Computed values

According to AM05, GaBPSb [P3m1] (-3% uniaxial strain along [0001]) has a volume of 18.9 Å^3/atom.
At the GFN1-xTB (tight binding) level, cubic BAs [F-43m] (ε_biax = -1.2% in the (110) plane) shows a volume of 12.8 Å^3/atom. In experiments on unstrained BAs (F-43m), the volume is 13.63 Å³/atom (diffraction).
At the HSE06 level, alpha-GeTe [R3m] (-3% biaxial strain in the (0001) plane, other dimensions held) (remark: doubtful: the gap is so narrow that the bands may be crossed or inverted) shows a calculated direct band gap of 0.451 eV.
At the MACE-MPA-0 (machine-learned potential) level, the molybdenum boride MoB [P-6m2] shows a volume of 11.3 Å^3/atom. As measured, MoB (I41/amd) has a volume of 10.23 Å³/atom (diffraction).
According to SevenNet-l3i5+D3(BJ) (machine-learned potential), zinc blende GaSb (uniaxial [001] strain of +2%) has a volume of 27.6 Å^3/atom.
At the PBEsol level, intermetallic MoCoRhCu [I-4m2] shows a mass per unit volume of 10.67 g/cm3, an average nearest-neighbor distance ⟨dNN⟩ of 2.574 Å, a lattice parameter along the a axis of 3.640 Å, a lattice parameter c of 7.547 Å and an average Rh-site bond length (12 nearest neighbors) of 2.605 Å.
According to PBEsol, the strontium silver germanide SrAg2Ge2 [I4/mmm] (in the unit cell of SrAg2Si2) has a density of electronic states g(E) within roughly 0.2 eV on either side of the Fermi level of 0.288 states/eV per atom.
According to PBEsol, B1 CsBr has a lattice parameter along the a axis of 7.188 Å, a mass per unit volume of 3.806 g/cm3, an average nearest-neighbor distance ⟨dNN⟩ of 3.594 Å and a mean Cs–neighbor distance (6 nearest neighbors) of 3.594 Å. As measured, it has a = 7.23 Å (β, rock-salt). As measured, CsBr (CsCl structure, Pm-3m) has a density of 4.45 g/cm³ (293 K, X-ray).
At the rSCAN level, the lithium beryllium phosphide LiBeP [P4/nmm] shows a volume of 13.1 Å^3/atom. Experiment gives it a volume of 13.15 Å³/atom (diffraction).
At the PET-OMAD-S (machine-learned potential) level, ordered Hf0.5Zr0.5N [P4/mmm] shows a transverse elastic wave velocity in the polycrystal of 3.691 km s⁻¹ and an elastic-constant Debye temperature TD of 540.1 K.
At the PBEsol level, ordered CdS0.5Se0.5 [P3m1] shows a modulus of rigidity (Hill average) of 15.92 GPa, a Hill-averaged Young's modulus of 43.65 GPa, a single-crystal elastic constant C11 of 79.01 GPa, a single-crystal elastic constant C12 of 48.16 GPa and a single-crystal elastic constant C13 of 41.31 GPa.
At the PBEsol level, gray tin (Sn) (pressurized to 6 GPa) shows a lattice parameter along the a axis of 6.303 Å, a mass per unit volume of 6.297 g/cm3, an average nearest-neighbor distance ⟨dNN⟩ of 2.729 Å, a shortest Sn–neighbor distance in the first coordination shell of 2.729 Å, a longest Sn bond length in the first coordination shell of 2.729 Å and a volumetric change of -10.45 %. In experiments on Sn (grey, Fd-3m) at ambient pressure, the density is 5.76 g/cm³ (298 K). In experiments on Sn (α (grey, cubic), Fd-3m) at ambient pressure, a = 6.49 Å.
At the PBE level, CdGeP2 [I-42d] (on the lattice of ZnGeP2) shows a calculated E_gap of 1.34 eV. Measurements on unstrained CdGeP2 (I-42d) find a band gap of 1.8 eV.
At the PET-OMAD-S (machine-learned potential) level, ordered Hg0.5Zn0.5S [P3m1] shows a single-crystal elastic constant C44 of 20.14 GPa, a νH of 0.347, a longitudinal sound speed in the polycrystalline material of 3.900 km s⁻¹, a transverse elastic wave velocity in the polycrystal of 1.887 km s⁻¹ and an elastic-constant Debye temperature TD of 225.0 K.
According to PBE, the hafnium niobium carbide Hf3NbC4 [Pm-3m] has an E_form of -0.91 eV atom⁻¹.
At the PBEsol level, CaRu2P2 [I4/mmm] (on the lattice of CaNi2P2) shows an out-of-plane (c-axis) ρλ product of 10.75 10⁻¹⁶ Ω m².
According to PBEsol, rock-salt ScS [Fm-3m] (+0.75% uniaxial strain along [110]) has a density of electronic states g(E) within roughly 0.2 eV on either side of the Fermi level of 0.507 states/eV per atom, an avg. Fermi velocity vF of 7.495 10⁵ m/s, a polarization-averaged intraband plasma energy of 6.755 eV, an orientation-averaged ρλ product of 8.556 10⁻¹⁶ Ω m², an elastic strain energy of 0.389 meV per atom and a uniaxial stress (tension positive) of 0.923 GPa.
At the WC level, zinc blende BP [F-43m] (uniaxial [110] strain of -0.5%) shows a calculated direct band gap of 3.330 eV. Measurements on BP (F-43m) find a smallest direct gap of 4.25 eV (film, photo- and electroreflectance).
According to PBEsol, Ta2NbC3 [I4/mmm] has a resistivity ρ at 300 K of 17.1 uOhm cm.
At the RPBE level, AlB2-type MgB2 [P6/mmm] (-1.5% uniaxial strain along [11-20]) shows a density of electronic states g(E) within roughly 0.2 eV on either side of the Fermi level of 0.234 states/eV per atom, an avg. Fermi velocity vF of 8.326 10⁵ m/s, an elastic strain energy of 2.791 meV per atom and a uniaxial stress (tension positive) of -6.232 GPa.
At the PBEsol level, rock salt NaF [Fm-3m] shows a modulus of rigidity (Hill average) of 31.49 GPa, a Hill-averaged Young's modulus of 77.74 GPa, a single-crystal elastic constant C11 of 102.8 GPa, a single-crystal elastic constant C12 of 21.78 GPa and a single-crystal elastic constant C44 of 26.59 GPa. Experimentally, it has a shear modulus of 31.4 GPa, a Young's modulus of 76 GPa, a C11 of 108.5 GPa (4.2 K), a C12 of 23.8 GPa (NaCl type, single crystal, 300 K) and a C44 of 28.99 GPa (4.2 K).
According to PET-OMat-S (machine-learned potential), the titanium tantalum tungsten nitride Ti2TaWN2 [P4mm] (remark: without LO-TO splitting) has a highest-frequency Γ mode without LO–TO splitting of 544 cm⁻¹.
According to PBEsol, Na [Im-3m] has a resistivity ρ at 300 K of 3.6 uOhm cm. As measured, it has a resistivity of 4.3 μΩ cm (273 K).
According to PBEsol, the lithium phosphide Li3P [Fm-3m] has a calculated direct band gap of 3.385 eV.
At the PBEsol level, WNbCSi [P3m1] shows an E_form of -0.20 eV atom⁻¹.
According to LDA, Ga [Cmce] (+1.8% shear strain between [010] and [001]) has a calculated E_gap of 0.00 eV. Measurements on unstrained Ga (Cmce) find a band gap of 0 eV (a metal, no gap).
According to PBEsol, AlB2-type HfB2 [P6/mmm] (-2.4% [0001] uniaxial strain, lateral dimensions fixed) has a phonon-limited in-plane resistivity ρab at 300 K of 4.105 uOhm cm, a phonon resistivity ρph parallel to c at T = 300 K of 5.222 uOhm cm, an electron-phonon interaction constant lambda of 0.118 and an electron mean free path (EMFP) at 300 K of 52.70 nm. As measured, unstrained HfB2 (P6/mmm) has a resistivity of 10 μΩ cm.
At the PBEsol level, zinc-blende ZnSe [F-43m] (+1% biaxial strain in the (001) plane) shows a longitudinal sound speed in the polycrystalline material of 4.367 km s⁻¹, a transverse elastic wave velocity in the polycrystal of 2.319 km s⁻¹ and an elastic-constant Debye temperature TD of 273.4 K. When unstrained ZnSe (F-43m) is measured, the longitudinal speed of sound is 4.37 km/s, the transverse speed of sound is 2.46 km/s and the Debye temperature is 271 K (calorimetric, low-temperature heat capacity).
At the PET-OMAD-S (machine-learned potential) level, B2 CoAl [Pm-3m] (pressurized to 9 GPa) shows a volume of 10.7 Å^3/atom.
According to r2SCAN, NiAs-type PdSb (ε_biax = +3% in the (0001) plane) has a resistivity ρ at 300 K of 18.8 uOhm cm.
At the PET-OMat-S (machine-learned potential) level, tetragonal SiS2 [I-42d] shows a volume of 23.3 Å^3/atom. Experimentally, it has a volume of 21.34 Å³/atom (diffraction).
According to PBEsol, BeZn3Te4 [P-43m] has a modulus of rigidity (Hill average) of 27.36 GPa, a Hill-averaged Young's modulus of 70.05 GPa, a maximum zone-centre vibrational frequency of the computational cell of 429.3 cm⁻¹, an enthalpy of mixing ΔH_mix from the F-43m end members ZnTe and BeTe of 11.63 meV per atom, a νH of 0.280 and a longitudinal sound speed in the polycrystalline material of 3.990 km s⁻¹.